Simulation summary

PtCu$_{3}$ in Pm$\bar{3}$m was studied in DFT (LDA), where its density of electronic states g(E) within roughly 0.2 eV on either side of the Fermi level equals 0.493 states/eV per atom and its avg. Fermi velocity v$_{F}$ equals 5.499 10⁵ m/s. antiperovskite Mn3AgN was studied in BEEF-vdW (remark: not the ground state), where its density of electronic states g(E) within roughly 0.2 eV on either side of the Fermi level equals 0.414 states/eV per atom, its spin polarisation in the vicinity of the Fermi level equals -8.96 % and its maximum site-projected spin moment equals 3.357 Bohr magnetons. When it is measured, the ordered moment is 3.1 μB (for Mn, at 4.2 K). Within rVV10, Sn3S2Se2Te2 in P3m1 is found to have a density of electronic states g(E) within roughly 0.2 eV on either side of the Fermi level of 0.358 states/eV per atom, an arithmetic mean of the Voigt and Reuss shear moduli of 11.38 GPa, a Young's modulus E in the Hill approximation of 30.46 GPa, a c$_{11}$ of 65.88 GPa, a c$_{12}$ of 29.51 GPa and a c$_{13}$ of 20.59 GPa. Ga$_{3}$Al$_{2}$N$_{3}$Sb$_{2}$ in R3m was studied in DFT-PBEsol (remark: doubtful), where its density of electronic states g(E) within roughly 0.2 eV on either side of the Fermi level equals 0.185 states/eV per atom. Within DFT-r2SCAN, L12 TiPt$_{3}$ in Pm$\bar{3}$m (same cell size and shape as HfPt$_{3}$) is found to have a density of electronic states g(E) within roughly 0.2 eV on either side of the Fermi level of 0.372 states/eV per atom and an avg. Fermi velocity v$_{F}$ of 2.665 10⁵ m/s. La$_{2}$CaNi$_{2}$ in Cmmm was studied in DFT-PBEsol, where its density of electronic states g(E) within roughly 0.2 eV on either side of the Fermi level equals 0.899 states/eV per atom, its arithmetic mean of the Voigt and Reuss shear moduli equals 15.07 GPa, its Young's modulus E in the Hill approximation equals 40.42 GPa, its Drude plasma energy ħω_p averaged over directions equals 3.755 eV, its direction-averaged ρλ equals 14.48 10⁻¹⁶ Ω m² and its isotropic Poisson ratio (VRH) equals 0.341. Fe$_{2}$Co in Fd$\bar{3}$m (same cell size and shape as Fe$_{2}$Pd) was studied in PBEsol+SOC, where its density of electronic states g(E) within roughly 0.2 eV on either side of the Fermi level equals 1.391 states/eV per atom, its maximum site-projected spin moment equals 2.075 Bohr magnetons and its maximum on-site orbital magnetic moment (absolute value) equals 0.166 Bohr magnetons. ZrAg$_{5}$ in Cmmm (same cell size and shape as ZrPd$_{5}$) was studied in DFT-HSE06, where its density of electronic states g(E) within roughly 0.2 eV on either side of the Fermi level equals 0.450 states/eV per atom. Within DFT-HSE06, CaF2-type NiSi$_{2}$ (+3.6% equibiaxial strain in (111), other strain components zero) is found to have a density of electronic states g(E) within roughly 0.2 eV on either side of the Fermi level of 0.256 states/eV per atom, an avg. Fermi velocity v$_{F}$ of 7.934 10⁵ m/s, an E(ε) − E(0) of 37.10 meV per atom and an avg. in-plane stress (+ = tension) of 11.82 GPa. Within r2SCAN+SOC, anti-CdI2-type Ti2O in P-3m1 is found to have a density of electronic states g(E) within roughly 0.2 eV on either side of the Fermi level of 0.324 states/eV per atom and an avg. Fermi velocity v$_{F}$ of 4.199 10⁵ m/s. Pb$_{2}$Si$_{3}$ in C2/m was studied in DFT-HSE06, where its density of electronic states g(E) within roughly 0.2 eV on either side of the Fermi level equals 0.037 states/eV per atom. MgIr2Sn2 in P-3m1 (-1.5% biaxial strain in the (11-20) plane) was studied in optB88-vdW, where its density of electronic states g(E) within roughly 0.2 eV on either side of the Fermi level equals 0.414 states/eV per atom. HfMo$_{5}$ in P4/mmm was studied in optB88-vdW, where its density of electronic states g(E) within roughly 0.2 eV on either side of the Fermi level equals 0.572 states/eV per atom. Within DFT-HSE06, MoAu$_{6}$Al in P4/mmm (remark: not the ground state) is found to have a density of electronic states g(E) within roughly 0.2 eV on either side of the Fermi level of 0.348 states/eV per atom, a spin polarisation in the vicinity of the Fermi level of -11.95 % and a maximum site-projected spin moment of 3.109 Bohr magnetons. Within DFT-r2SCAN, ScPtCo4 in F-43m is found to have a density of electronic states g(E) within roughly 0.2 eV on either side of the Fermi level of 0.965 states/eV per atom, a spin polarisation in the vicinity of the Fermi level of -73.04 % and a maximum site-projected spin moment of 1.890 Bohr magnetons. LuNi$_{2}$B$_{2}$C in I4/mmm (under uniaxial strain of +0.5% in the [001] direction) was studied in SCAN+rVV10, where its density of electronic states g(E) within roughly 0.2 eV on either side of the Fermi level equals 0.492 states/eV per atom, its E(ε) − E(0) equals 0.228 meV per atom and its σ$_{uniaxial}$ (tensile > 0) equals 1.434 GPa. Within vdW-DF3-opt1, Hf$_{5}$BN$_{4}$ in I4/m (pressurized to 3 GPa) is found to have a density of electronic states g(E) within roughly 0.2 eV on either side of the Fermi level of 0.253 states/eV per atom. NiAgTe in F-43m (on the lattice of NiCuTe) was studied in WC, where its density of electronic states g(E) within roughly 0.2 eV on either side of the Fermi level equals 0.473 states/eV per atom, its avg. Fermi velocity v$_{F}$ equals 6.576 10⁵ m/s and its maximum site-projected spin moment equals 0.000 Bohr magnetons. TaNbWAg3 in Pm was studied in DFT-PBEsol, where its density of electronic states g(E) within roughly 0.2 eV on either side of the Fermi level equals 0.801 states/eV per atom, its Drude plasma energy ħω_p averaged over directions equals 6.153 eV and its direction-averaged ρλ equals 7.498 10⁻¹⁶ Ω m². Within DFT-r2SCAN, ZrPd3Au2 in Cmmm (-1% biaxial strain in the (001) plane) is found to have a density of electronic states g(E) within roughly 0.2 eV on either side of the Fermi level of 0.339 states/eV per atom, an E(ε) − E(0) of 2.147 meV per atom and an avg. in-plane stress (+ = tension) of -2.086 GPa. Within DFT-r2SCAN, γ′-Ni$_{3}$Al (+3.6% isotropic strain within the (110) plane) is found to have a density of electronic states g(E) within roughly 0.2 eV on either side of the Fermi level of 0.592 states/eV per atom, an avg. Fermi velocity v$_{F}$ of 2.983 10⁵ m/s, a spin polarisation in the vicinity of the Fermi level of -61.88 %, a maximum site-projected spin moment of 0.372 Bohr magnetons, an E(ε) − E(0) of 34.48 meV per atom and an avg. in-plane stress (+ = tension) of 13.14 GPa. In the lab, unstrained Ni3Al (cubic Cu3Au type (L1_2), Pm-3m) shows an ordered moment of 0.075 μB (for Ni, magnetisation). Within r2SCAN+D3(BJ), Al$_{4}$NAs$_{3}$ in Pmm2 is found to have a density of electronic states g(E) within roughly 0.2 eV on either side of the Fermi level of 0.021 states/eV per atom. Within DFT (LDA), Ti$_{4}$N in Pm$\bar{3}$m is found to have a density of electronic states g(E) within roughly 0.2 eV on either side of the Fermi level of 1.011 states/eV per atom. Ca$_{3}$AgAl$_{3}$Sn$_{2}$ in P$\bar{6}$2m was studied in rSCAN, where its density of electronic states g(E) within roughly 0.2 eV on either side of the Fermi level equals 0.222 states/eV per atom.